Simulation summary

SnAu$_{2}$MgS$_{4}$ (P$\bar{4}$2m, #111); PBEsol; mean atomic volume: 23.0 Å³ per atom
Ga$_{4}$Co$_{6}$OsMn (I4/mmm, #139); BEEF-vdW; net magnetization: 0.15 μ_B/atom
VNbZnO$_{6}$ (Cm, #8); LDA (remark: doubtful); electron band mass: 2.73 m_0
elpasolite ScNaCs$_{2}$Cl$_{6}$; PBEsol (remark: doubtful); orientationally averaged effective hole mass (harmonic average): 1.660 m_0
CCl$_{3}$F$_{3}$Si (C2/m, #12), P = 6 GPa; HSE06+D3; lattice parameter along the a axis: 10.93 angstrom; unit cell dimension b: 8.519 angstrom; unit cell dimension c: 5.578 angstrom; volumetric mass density: 2.605 g cm⁻³; mean nearest-neighbor separation: 1.653 angstrom; shortest Cl nearest-neighbour distance: 1.983 angstrom; vs expt.: CCl3F3Si (C2/m): a = 11.644, b = 9.383, c = 6.227 Å (single crystal, single-crystal X-ray diffraction, on the paper's own axes)
Sc$_{2}$H$_{2}$FBr$_{3}$ (P3m1, #156); MN12-SX; calculated minimum direct band gap: 4.257 eV
SnHgK$_{2}$Se$_{4}$ (I$\bar{4}$2m, #121); PBEsol; bulk elastic modulus: 22 GPa
KFe$_{2}$Se$_{2}$ (I4/mmm, #139); HSE06; largest on-site spin moment: 3.239 μ_B
Ni$_{5}$Fe (Pmmm, #47); MACE-MPA-0 (machine-learned potential); mean atomic volume: 11.1 Å³ per atom
LiRh$_{7}$ (Fm$\bar{3}$m, #225); PBEsol; mean atomic volume: 13.2 Å³ per atom
Bi$_{2}$Ni$_{2}$ScCe (P$\bar{4}$m2, #115); PBEsol+SOC; net magnetization: 0.14 μ_B/atom
Bi$_{2}$Sn$_{3}$Se$_{6}$ (P$\bar{3}$1m, #162); PBEsol; mean atomic volume: 28.6 Å³ per atom
Y$_{4}$BSeS$_{2}$ (Imma, #74), Imma site ordering, fraction of unlike pairs = 62%; r²SCAN; mean density of states in a window of roughly ±0.4 eV centred on E$_{F}$: 0.308 states/eV per atom; relative energy E$_{rel}$ (reference: Cmmm ordering): 99.92 meV per atom
PbNa$_{2}$Br$_{4}$ (C2/m, #12); r²SCAN; electron band mass: 2.74 m_0
C$_{16}$H$_{22}$Br$_{6}$F$_{2}$As$_{2}$Sn (P$\bar{1}$, #2); rVV10; electron band mass: 1.59 m_0
ordered W0.5Mo0.5AsBr (P3m1, #156), biaxially strained by -1% in the (0001) plane; r2SCAN+D3(BJ); orientationally averaged effective hole mass (harmonic average): 2.053 m_0